Simulation summary

HSE06+D3 run on 3R-gallium(II) selenide finished: calculated smallest direct gap = 1.890 eV, harmonic mean of the directional hole effective masses = 0.347 mₑ [experiment: band gap = 2.0 eV; GaSe (phase not stated): hole mass = 0.5 m_e (density-of-states, approximate value, p-type, Hall constant)]
mBEEF run on MgHf3N4 [I4/mmm], uniaxial strain ε = +1.5% along [001] finished: D(E) averaged from about 0.2 eV below to about 0.2 eV above E_F = 0.189 states/eV per atom, energy relative to the unstrained structure = 3.480 meV per atom, uniaxial tensile stress (negative in compression) = 6.647 GPa
PBEsol+D3(BJ) run on CaAsO3 [R-3] (remark: doubtful) finished: harmonic mean of the directional hole effective masses = 1.060 mₑ
HSE06+D3(BJ) run on C10H8Br2Fe [P2_1], pressurized to 4 GPa finished: calculated energy gap = 4.84 eV
r²SCAN run on Cs2InCl5 [P4/mmm], uniaxial strain ε = -0.5% along [100] finished: calculated smallest direct gap = 3.506 eV
r²SCAN+D4 run on Li12As2BiP [Imm2], uniaxial strain ε = -2.4% along [010] finished: electron effective mass m* = 0.29 mₑ
PBEsol+D3(BJ) run on ordered Cd0.25Hg0.75S [R3m], uniaxial strain ε = +2.4% along [1-100] finished: atomic volume = 24.9 Å³/atom
r²SCAN run on Mg3RuPd2InPb2 [Amm2] finished: atomic volume = 19.4 Å³/atom
GGA-PBEsol run on HfSn3S7Se [R3m], -2.4% biaxial strain in the (0001) plane, other dimensions held finished: harmonic mean of the directional hole effective masses = 0.726 mₑ, energy relative to the unstrained structure = 9.071 meV per atom, direction-averaged in-plane stress σ_ip (positive for tension) = -2.646 GPa
GGA-PBEsol run on TaW2Al5 [P4/mmm] (remark: doubtful: the cell is unstable against strain in DFT) finished: C11 = 170.1 GPa, C12 = 223.4 GPa, C13 = 123.7 GPa, C33 = 232.9 GPa, C44 = 100.9 GPa
PBEsol+SOC run on CoCrH6 [R-3] finished: largest on-site spin moment = 2.921 Bohr magnetons, max. abs. orbital moment on a single atom = 0.007 Bohr magnetons
rMS-RPBEl run on ZrPd2In [Fm-3m] finished: calculated energy gap = 0.00 eV [experiment: band gap = 0 eV (Heusler, a metal, no gap)]